First-principles data

At the r²SCAN level, La9Ni2Sb3As6 (P-3m1) shows a mean atomic volume of 28.5 Å^3/atom. At the r2SCAN+U level, Ag5Mn4O10 (P1) shows a mean atomic volume of 11.9 Å^3/atom. According to r2SCAN+U+rVV10, Co2SiO4 (Fd-3m) has a mean atomic volume of 9.6 Å^3/atom. In experiments on Co2SiO4 (Pnma), the volume is 10.54 Å³/atom (diffraction). At the r2SCANh level, Mg7Al2O10 (P2/m) shows a mean atomic volume of 9.2 Å^3/atom. According to GGA-PBE, ZrSiTe (P4/nmm) has a mean atomic volume of 23.3 Å^3/atom. Measurements on it find a volume of 21.66 Å³/atom (295 K, diffraction). According to GGA-PBE, NaLaRuH6 (F-43m) has a mean atomic volume of 10.9 Å^3/atom. According to GGA-PBE, NaSb(BF4)F3 (Pmn2_1) has a mean atomic volume of 19.5 Å^3/atom. At the r²SCAN level, NiFe2VO6 (P2_1) shows a mean atomic volume of 9.9 Å^3/atom. According to r2SCAN+U, Cs2Sr2Co2O7 (P-31m) has a mean atomic volume of 17.4 Å^3/atom. According to r2SCAN+U+rVV10, Tl2NiCoCl6 (Pmc2_1) has a mean atomic volume of 23.6 Å^3/atom. At the r²SCAN level, Na2H(BH4) (Pmc2_1) shows a mean atomic volume of 11.5 Å^3/atom. At the r²SCAN level, KAgV2O6 (C2/c) shows a mean atomic volume of 15.0 Å^3/atom. At the GGA-PBE level, ScNiAl (Pnma) shows a mean atomic volume of 16.1 Å^3/atom. According to HSE, inverse spinel CuFe2O4 (Imma) has a mean atomic volume of 10.5 Å^3/atom. According to LDA, ZrCoAs (Pnma) has a mean atomic volume of 14.4 Å^3/atom. At the r²SCAN level, BaReN2 (I-42d) shows a mean atomic volume of 16.8 Å^3/atom. At the r2SCAN+U level, Mg2Mn2CrO8 (C2/m) shows a mean atomic volume of 10.9 Å^3/atom. According to r²SCAN, Na2HfF6 (P-62m) has a mean atomic volume of 11.1 Å^3/atom. At the r²SCAN level, CeRhAs (I4_1md) shows a mean atomic volume of 21.0 Å^3/atom. Measurements on CeRhAs (Pnma) find a volume of 19.92 Å³/atom (diffraction). At the r²SCAN level, MoP2O7 (C2) shows a mean atomic volume of 12.0 Å^3/atom. As measured, MoP2O7 (Pa-3) has a volume of 12.53 Å³/atom (diffraction). At the r2SCAN+D3 level, LiSrSb (Pnma) shows a mean atomic volume of 26.9 Å^3/atom. When it is measured, the volume is 27.29 Å³/atom (diffraction). At the GGA-PBE level, CoIn2 (Fddd) shows a mean atomic volume of 18.7 Å^3/atom. In experiments on it, the volume is 18.46 Å³/atom (diffraction). According to GGA-PBE, CoB (Pm-3m) has a mean atomic volume of 7.6 Å^3/atom. Experiment gives CoB (Pnma) a volume of 7.86 Å³/atom (diffraction). According to r²SCAN, ScCrS2 (P-3m1) has a mean atomic volume of 17.5 Å^3/atom.